Calculated properties

PBE+D3(BJ) predicts that rhombohedral CdSnBr6 (R3) has an electron effective mass of 0.56 mₑ.
GGA-PBEsol predicts that Pb2ZrTiO6 (Amm2) has a cell volume per atom of 13.5 Å³ per atom.
RPBE gives cubic KCaF3 (remark: doubtful) a mh* (harmonic average over directions) of 4.243 mₑ.
SevenNet-0 (machine-learned potential) gives cubic CoNi3Al4 (Im-3m) ((001) biaxial strain, ε = +0.5%) a cell volume per atom of 12.0 Å³ per atom.
PW91 gives trigonal GaAl2N3 (P3m1) (P3m1 configuration, 33% heteroatomic pairs) an E − E(P3m1 order, 17% unlike pairs) of -0.081 meV atom⁻¹.
MACE-MPA-0 (machine-learned potential) predicts that beta-Co has a cell volume per atom of 10.9 Å³ per atom. As measured, it has a volume of 11.13 Å³/atom (diffraction).
rev-vdW-DF2 predicts that orthorhombic Sr2HfTiO6 (Pmm2) has an electron effective mass of 1.95 mₑ.
PW91 gives orthorhombic NaLiC2 (Imm2) an electron effective mass of 0.80 mₑ.
revTPSS predicts that ScTaO4 (Cmc21) (at 10 GPa) has a calculated lowest direct bandgap of 3.992 eV.
vdW-DF-cx predicts that tetragonal Ba2Pd4PAs3 (P4mm) has a calculated band-gap energy of 0.00 eV.
r²SCAN+D3(BJ) predicts that orthorhombic CuBiSeCl2 (Cmcm) (in the CuBiSCl2 lattice) has a calculated lowest direct bandgap of 1.115 eV. As measured, unstrained CuBiSeCl2 (Pnma) has a band gap of 1.33 eV (powder, 300 K, diffuse reflectance).
GGA-PBE gives orthorhombic Ca3Mn2O7 (Cmcm) (-1.2% axial strain in the [001] direction) a magnetization M of 0.50 μ_B/atom.
GGA-PBEsol gives orthorhombic KBiHf2O6 (Amm2) a formation energy of -2.79 eV per atom.
PET-OMAD-S (machine-learned potential) predicts that rhombohedral NaLiNb2O6 (R3) ((10-10) biaxial strain, ε = -0.5%) has a cell volume per atom of 11.3 Å³ per atom.
HSE06 predicts that monoclinic HfSnI8 (P2) has a calculated lowest direct bandgap of 1.321 eV.
r²SCAN gives MgZn2-type YRe2 (in the ZrRe2 lattice) a calculated band-gap energy of 0.00 eV. As measured, unstrained YRe2 (C14, P63/mmc) has a band gap of 0 eV (a metal, no gap).
rSCAN predicts that rhombohedral TiBiRu2O6 (R3) has a density of states within about 0.2 eV of the Fermi energy of 0.714 states/eV per atom.
revPBE+D3(BJ) gives Na2CO3 (C2/m) (+3.6% biaxial strain in the (100) plane, other dimensions held) (remark: doubtful) a mh* (harmonic average over directions) of 3.106 mₑ.
LAK gives hexagonal Hf3Co3Ge2Si (P-6) a calculated band-gap energy of 0.00 eV.
PET-MAD-S 1.6 (machine-learned potential) predicts that tetragonal Zr2HfC3 (I4/mmm) has a cell volume per atom of 12.9 Å³ per atom.
PET-OMat-S+D3(BJ) (machine-learned potential) gives rhombohedral InSbSeTe2 (R3m) a lowest zone-center optical phonon frequency (negative if imaginary) of 42.56 cm-1.
PBE+D3(BJ) predicts that Mg2CdSn5O8 (Pm) (at 4 GPa) has a cell volume per atom of 15.6 Å³ per atom.
r²SCAN predicts that lonsdaleite (C) (P63/mmc) (+1.6% biaxial strain in the (0001) plane) has an elastic strain energy of 11.33 meV atom⁻¹ and a half-trace of the in-plane stress tensor (compression negative) of 19.92 GPa.
PET-MAD-S 1.6 (machine-learned potential) gives TiSn2Si3O12 (P2) (+2% biaxial strain in the (100) plane, other dimensions held) an elastic strain energy of 2.120 meV atom⁻¹ and a half-trace of the in-plane stress tensor (compression negative) of 1.123 GPa.